Calculated properties

Calculations on a Ga-on-Ge substitution (7-fold site) in trigonal TaBGe2 (space group P3m1) (1 in 18) with DFT (r2SCAN) yield a calculated energy gap between occupied and unoccupied states of 0.000 eV.

Calculations on PdPb4 (space group Ccce) with PET-MAD-S 1.6 (machine-learned potential) yield a ΔHf of -0.16 eV atom⁻¹.

With SevenNet-l3i5 (machine-learned potential), we obtain for rhombohedral Mg4ZnO5 (space group R-3m) a modulus of rigidity (Hill average) of 85.68 GPa, an E_VRH of 214.8 GPa, an elastic stiffness constant C11 of 276.8 GPa, an elastic stiffness constant C12 of 86.08 GPa, an elastic stiffness constant C13 of 73.67 GPa and an elastic stiffness constant C33 of 285.8 GPa.

With PET-OMAD-S (machine-learned potential), we obtain for the (101) surface of Na2Au (space group I4/mcm) (6.5 Å film) a γ_surf of 0.40 J m⁻².

With r2SCAN+D4, we obtain for a neutral P vacancy in AlB3P2Sb2 (space group Cmm2) (32-atom cell) a DOS within ~0.4 eV of EF of 0.132 states/eV per atom.

Calculations on an atomically thin sheet of Si3H (with F for the outermost H) with HSE06@PBE yield a calculated direct band gap of 1.751 eV.

With DFT-PBEsol, we obtain for the (10-10) facet of trigonal LuF3 (lutetium trifluoride) (space group P-3m1) (10.1 Å film) an electron affinity χ of 2.29 eV.

With PET-OMat-S (machine-learned potential), we obtain for a neutral missing Zr atom in monoclinic Zr2Ta5C7 (space group C2/m) (28-atom cell, from the pure elements) a ΔEf of 5.09 eV.

With DFT-PBE, we obtain for rhombohedral RbYS2 (space group R-3m) a calculated largest spacing between adjacent energy levels near the Fermi level of 2.350 eV and a calculated energy gap between occupied and unoccupied states of 2.350 eV. Experimentally, RbYS2 (R-3m) has a band gap of 4.04 eV (doped, band edge in photoluminescence excitation).

With DFT (r2SCAN), we obtain for the (11-20) surface of In2AlAsSb2 (space group P3m1) (9.0 Å film) a calculated band-gap energy of 1.16 eV.

Calculations on the (100) facet of D0a NbNi3 (8.5 Å film) with WC (remark: doubtful: it includes the strain energy of another functional's geometry) yield a γ_surf of 2.46 J m⁻².

With DFT-PBE, we obtain for a W-on-Ta substitution in M'-type yttrium tantalate (1 in 4) (remark: doubtful: it includes the strain energy of another functional's geometry) a ΔE_sub of 3.65 eV.